[rev-vdW-DF2] Sn2PtS2Se4 (Cm), sheet, 2 layers (remark: doubtful): EA = 5.1 eV
[DFT (PBEsol)] PtBiSb (No. 146): E_form = -0.4 eV atom⁻¹
[r2SCAN+rVV10] MnCl3 (P3212), sheet, 2 layers (remark: not the ground state): ionisation energy = 7.0 eV
[MACE-MPA-0 (machine-learned potential)] AlVC2 (R3m), neutral H interstitial, 28-atom cell, from the pure elements: formation energy = -0.1 eV
[PBEsol+U] La2CrAlO6 (No. 148): largest local magnetic moment (spin contribution) = 2.857 μ_B
[HSE06 hybrid DFT] InAl3N4 (No. 6), scandium at the indium position (Sc_In), substitution level 1/4: calculated widest gap in the density of states around EF = 3.819 eV, calculated occupied-unoccupied gap = 3.819 eV
[DFT (PBEsol)] cubic LuCu5, iron at the copper position (Fe_Cu) (16-fold site), substitution level 1/20: electronic density of states near the Fermi level (within about 0.4 eV) = 0.669 states/eV per atom, spin polarization ratio near the Fermi energy = -26.11 %, net spin magnetic moment per cell = 2.877 μ_B, largest local magnetic moment (spin contribution) = 2.767 μ_B
[DFT (PBEsol)] Ba3GaN3, (0001)-oriented film, ca. 8 Å thick, in the ordered crystal's own setting: calculated min. direct gap = 0.742 eV
[DFT (PBE)] FePtPd2Ni2 (C2), (100) surface, 4.3 Å film (remark: doubtful: it includes the strain energy of another functional's geometry): surface energy per unit area = 1.6 J m-2
[PET-OMat-S (machine-learned potential)] BiSb3Te6, chlorine at the tellurium position (Cl_Te) (site 2 of 6) in a sheet, substitution level 1/12: substitution energy = -0.6 eV
[DFT (PBEsol)] CsI (Fm-3m), (110) surface, 13.5 Å film: EA = 1.6 eV; vs experiment: CsI (Pm-3m): electron affinity 0.1 eV
[WC] Ga2Al2P3As(010) surface (No. 8), film thickness 3.9 Å (remark: doubtful: it includes the strain energy of another functional's geometry): surface energy per unit area = 0.7 J m-2
[DFT (PBEsol)] Ni(001) surface (No. 225), film thickness 8.7 Å: mean distance to the closest neighbouring atom = 2.414 Å, z_max − z_min of the slab's atomic positions = 6.830 Å, minimum distance between any two atoms = 2.405 Å
[HSE06@PBE] ferroelectric LiNbO3(11-20) surface (No. 161), film thickness 5.1 Å: calculated min. direct gap = 5.524 eV; vs experiment: bulk LiNbO3 (R3c): smallest direct gap 3.9 eV (single crystal, 298 K, direct transition)
[DFT-LDA] SnPtS4 (No. 10), two-dimensional crystal, 4L: ionisation energy = 6.0 eV
[DFT (PBE)] SnSi3Ge4 (No. 156): unit cell dimension a = 4.058 Å, c-axis lattice parameter = 13.39 Å
[PBE+D3(BJ)] MgIn2Se4 (No. 166): electron effective mass = 0.10 m₀
[DFT (PBE)] Al7GaTe2Se2S4, two-dimensional crystal: EA = 3.9 eV
[DFT (PBE)] In2AlN3, (100)-oriented film, ≈10-Å-thick layer with the outermost In substituted by Sc, indices in the ordered crystal's lattice basis: ionisation energy = 3.5 eV
[r2SCAN meta-GGA] Al6N5P (No. 8): unit cell dimension a = 11.90 Å, unit-cell edge length b = 3.217 Å, c-axis lattice parameter = 7.632 Å
[DFT-LDA] diamond-cubic Ge (No. 227): volume = 22 A^3/atom; vs experiment: volume 22.64 Å³/atom (298 K, diffraction)
[vdW-DF-C09] ReCoP(010) surface (No. 62), film thickness 3.8 Å: calculated band gap = 0.0 eV
[PET-MAD-S 1.6 (machine-learned potential)] SnSiO4(100) surface (No. 31), film thickness 5.9 Å: surface energy per unit area = 0.9 J m-2
[HSEsol] La4N2Se3(100) surface (No. 58), film thickness 7.2 Å: EA = 3.5 eV